First-principles data

Compound & Symmetry & System & Theory & Remark & Result & measured \\
\hline
L10 CuNi & - & - & DFT-r2SCAN & - & heat of formation 0.1 eV/atom & - \\
Si$_2$CGe & Pm & external pressure of 1.5 GPa & DFT-PBEsol & - & unit-cell parameter a 5.750 Å; cell length b 3.445 Å; unit-cell parameter c 6.109 Å; mass per unit volume 3.865 g/cm3; mean nearest-neighbour distance 2.044 Å; smallest first-neighbour distance of silicon 1.911 Å & - \\
In2Sb2S3Te3 & Cm & - & DFT-PBE & doubtful: it includes the strain energy of another functional's geometry & heat of formation -0.2 eV/atom & - \\
BaMnSn2 & I4/mmm & - & DFT-PBEsol & - & heat of formation -0.2 eV/atom & - \\
GaAl$_2$Cr$_6$MgAs$_3$ & P$\bar{6}$m2 & +1% biaxial (0001) strain at constant perpendicular cell length & TPSS & - & density of electronic states g(E) within roughly 0.4 eV on either side of the Fermi level 0.705 states/eV per atom & - \\
Pb$_3$Se$_2$Te & Immm & -2.4% [010] uniaxial strain & DFT-PBE & - & unit-cell parameter a 4.482 Å; cell length b 6.206 Å; unit-cell parameter c 13.46 Å; mass per unit volume 8.045 g/cm3; mean nearest-neighbour distance 3.105 Å; smallest first-neighbour distance of lead 3.103 Å & - \\
Ru$_4$TaTi & F$\bar{4}$3m & - & DFT-PBEsol & doubtful: it includes the strain energy of another functional's geometry & heat of formation -0.1 eV/atom & - \\
HgNiLaSi & Cmmm & biaxially strained by +2% in the (001) plane & DFT-PBE & - & unit-cell parameter a 4.322 Å; cell length b 18.19 Å; unit-cell parameter c 4.325 Å; mass per unit volume 8.327 g/cm3; mean nearest-neighbour distance 2.619 Å; smallest first-neighbour distance of silicon 2.255 Å & - \\
CsInO2 & P63/mmc & - & DFT-PBE & - & atomic volume 18 A^3/atom & - \\
ordered Ge$_{0.75}$Si$_{0.25}$ & P$\bar{6}$m2 & -3% [0001] uniaxial strain & DFT-r2SCAN & - & ⟨ε$_⊥$⟩ 0.435 % & - \\
SnTiSrBaO$_6$ & F$\bar{4}$3m & - & rigid-ion Morse (force field) & - & atomic volume 13 A^3/atom & - \\
SiIn & I-4m2 & - & PET-OMAD-S (machine-learned potential) & - & atomic volume 21 A^3/atom & - \\
InCuNi & P3m1 & external pressure of 10 GPa & SevenNet-0 (machine-learned potential) & - & atomic volume 14 A^3/atom & - \\
Si$_5$C$_3$ & Pm & -1% [100] uniaxial strain & AM05 & - & density of electronic states g(E) within roughly 0.2 eV on either side of the Fermi level 0.133 states/eV per atom & - \\
Zn$_2$CdMg$_3$Se$_6$ & P3m1 & [1$\bar{1}$00]–[0001] shear strain: +1.12% & DFT-PBE & without LO-TO splitting & highest optical phonon frequency at Γ 314 1/cm & - \\
HfOs & Pm-3m & - & MACE-MPA-0 (machine-learned potential) & - & bulk modulus B 236 GPa & - \\
Mo6SnS8 & R-3 & +1.6% biaxial strain in the (10-10) plane, other dimensions held & DFT-PBEsol & doubtful & density of electronic states g(E) within roughly 0.4 eV on either side of the Fermi level 0.480 states/eV per atom & - \\
Ga$_2$InAlS$_6$ & R3 & - & GW (G₀W₀@PBEsol) & - & theoretical E$_g$^dir 2.182 eV & - \\
orthorhombic germanium monosulfide & Pnma & biaxially strained by -0.5% in the (100) plane & HSE06@PBE & - & theoretical band gap 1.5 eV & unstrained GeS (Pnma): band gap = 1.59 eV (single crystal, room-temperature absorption) \\
IrCu & P63/mmc & - & DFT-PBEsol & doubtful & density of electronic states g(E) within roughly 0.2 eV on either side of the Fermi level 1.228 states/eV per atom & - \\
Cs$_2$CdSeSO$_6$ & No. 160 & at 1.5 GPa & DFT-PBEsol & - & atomic volume 17 A^3/atom & - \\
D03 AlCu$_3$ & - & - & DFT (LDA) & - & density of electronic states g(E) within roughly 0.2 eV on either side of the Fermi level 0.257 states/eV per atom; average electron speed at the Fermi level 12.03 10⁵ m/s & - \\
SrAg$_4$AsBi & R3m & - & SCAN & doubtful: it includes the strain energy of another functional's geometry & heat of formation -0.3 eV/atom & - \\
AlPtTa$_3$Nb$_3$ & R3 & - & SCAN & - & density of electronic states g(E) within roughly 0.2 eV on either side of the Fermi level 1.182 states/eV per atom & - \\
Si3Ge5 & Cm & +0.5% biaxial strain in the (001) plane & GFN1-xTB (tight binding) & doubtful: the gap is so narrow that the bands may be crossed or inverted & theoretical band gap 0.1 eV & - \\
TiHfSr$_2$O$_6$ & Pmm2 & biaxially strained by +1.5% in the (100) plane & PET-OMat-S (machine-learned potential) & - & atomic volume 14 A^3/atom & - \\
ZnHgSeTe & P3m1 & on the lattice of CdHgSeTe & DFT-PBEsol & - & lowest ω$_{opt}$(Γ) (< 0 if imaginary) 33.92 1/cm & - \\
Al$_4$NiIrRu$_2$ & R$\bar{3}$m & - & DFT-PBEsol & - & heat of formation -0.8 eV/atom & - \\
Ru$_2$LaKO$_6$ & P4/mmm & [110]–[001] shear strain: +3.6% & DFT-PBEsol & - & mean nearest-neighbour distance 2.087 Å; smallest first-neighbour distance of oxygen 1.861 Å; longest O bond length in the first coordination shell 1.998 Å & - \\
TiSSe & P6$_3$mc & - & PBE+D3(BJ) & - & density of electronic states g(E) within roughly 0.2 eV on either side of the Fermi level 0.272 states/eV per atom & - \\
NiTaGe$_2$Si$_2$ & C2 & external pressure of 5 GPa & PET-OMat-S (machine-learned potential) & - & atomic volume 14 A^3/atom & - \\
Pt$_9$Mo & P$\bar{6}$m2 & - & DFT-r2SCAN & - & atomic volume 15 A^3/atom & - \\